PdAg2 (Pnma), (100) surface, 11.5 Å film by HSE -> DOS within ~0.2 eV of EF 0.214 states/eV per atom
Ag3PS4 (Pmn21, No. 31), substitutional germanium impurity at the sulfur site (site 2 of 3), 1/16 substitution by vdW-DF3-opt2 -> calculated max. energy gap near EF 0.746 eV, calculated highest occupied to lowest unoccupied eigenvalue gap 0.746 eV; vs lab value: undoped Ag3PS4 (Pmn21): band gap = 2.43 eV (powder, diffuse reflectance)
Ti2MoPd (P4/mmm), Mn substituting for Mo, 1 in 8 by HSE -> substitutional energy 1.28 eV
GaAuY4O (P21/m, No. 11), neutral gold vacancy defect, pure-element reservoirs, 28-atom supercell by GGA-PBEsol -> E_form 3.00 eV
AgAu3Sr2 (Fmmm, No. 69) by PET-OMat-S (machine-learned potential) -> atomic volume 26.4 Å3/atom
GaIr3La2 (R-3m, No. 166), substitutional palladium impurity at the iridium site, 1/12 substitution by r²SCAN -> substitutional energy -0.16 eV
CoFe3Nb2 (R-3m, No. 166), substitutional platinum impurity at the cobalt site, 1/4 substitution by GGA-PBEsol -> substitutional energy -0.34 eV
IrCr3 (Pm-3n, No. 223) by optB88-vdW -> DOS within ~0.4 eV of EF 1.417 states/eV per atom
Ruddlesden-Popper ZrBa2O4, substitutional tantalum impurity at the barium site, 1/10 substitution by RS-DDH -> calculated max. energy gap near EF 4.222 eV, calculated highest occupied to lowest unoccupied eigenvalue gap 0.536 eV, net μ_spin per cell 3 Bohr magnetons, highest spin magnetic moment among all atomic sites 0.093 Bohr magnetons
Ag2Ba2Se3 (P-1, No. 2), substitutional cadmium impurity at the silver site (site 2 of 2), 1/8 substitution by r²SCAN -> substitutional energy 0.63 eV
Bi2MnMgS4Cl2 (C2/m, No. 12), (010) surface, 3.8 Å slab by GGA-PBEsol (remark: not the ground state) -> surface energy σ 0.30 J/m2
Sn (Cmcm, No. 63) by PET-OMat-S (machine-learned potential) -> arithmetic mean of the Voigt and Reuss shear moduli 15.78 GPa, polycrystalline Young's modulus (Hill) 40.42 GPa, Poisson's ratio from the Hill-averaged bulk and shear moduli 0.280, empirically estimated Vickers hardness 2.383 GPa, longitudinal acoustic velocity (polycrystalline average) 3.238 km s⁻¹, vt (polycrystal) 1.789 km s⁻¹; vs lab value: Sn (I41/amd): Poisson's ratio = 0.36, Knoop hardness = 7.2 kgf/mm² (polycrystal, 50 g load), transverse speed of sound = 1.67 km/s (293 K, isotropic solid); Sn (phase not stated): longitudinal speed of sound = 3.32 km/s (plate (bulk) velocity); Sn (β, I41/amd): shear modulus = 18.4 GPa (293 K), Young's modulus = 54 GPa
Ti2MgC (R-3m, No. 166) by r²SCAN -> length of lattice vector a 3.089 Å, unit cell dimension c 22.30 Å
Mn15FeAl16 (Fm-3m) by HSE -> DOS within ~0.4 eV of EF 0.308 states/eV per atom, spin polarization near EF -30.36 %, highest spin magnetic moment among all atomic sites 3.577 Bohr magnetons
AlCs2H3F2 (Amm2, No. 38) by r²SCAN -> calculated VBM–CBM gap 3.35 eV
InPt8Ca3 (R3m, No. 160), substitutional cadmium impurity at the indium site, 1/4 substitution by PET-OMAD-S (machine-learned potential) -> substitutional energy 0.23 eV
Co2Rh3Ru3 (R-3m, No. 166), (11-20) surface, 5.3 Å slab by GGA-PBEsol -> surface energy σ 2.95 J/m2
GaNbTiC (P63mc, No. 186), neutral gallium vacancy defect, pure-element reservoirs, 32-atom supercell by vdW-DF2 (remark: doubtful: it includes the strain energy of another functional's geometry) -> E_form 2.02 eV
AlScN2 (Pmm2, No. 25), neutral nitrogen vacancy defect (site 6 of 6), periodic cell with 48 atoms by HSE (remark: doubtful) -> net μ_spin per cell 0.000 Bohr magnetons, highest spin magnetic moment among all atomic sites 0.000 Bohr magnetons
Rb4CsBr5 (I4/mmm, No. 139) by PET-OMAD-S (machine-learned potential) -> atomic volume 41.5 Å3/atom
RhTlFr2F6 (Fm-3m, No. 225), (110) surface, 9.8 Å slab by r2SCAN+SOC -> E_vac − E_CBM 3.51 eV
V2Al3 (P4/m), In substituting for Al (next to 6 Al and 6 V), 1 in 18 by LDA (remark: doubtful: it includes the strain energy of another functional's geometry) -> substitutional energy 1.04 eV
SnPd5P (P4/mmm, No. 123), substitutional indium impurity at the tin site, 1/4 substitution by r²SCAN -> length of lattice vector a 3.956 Å, unit cell dimension c 6.964 Å, mean distance between the dopant and its 12 nearest neighbours 2.851 Å, volume change per atom -0.194 %
Mg4BeZnS4Se2 (Amm2) by PET-OMat-S+D3(BJ) (machine-learned potential) -> formation enthalpy -1.11 eV/atom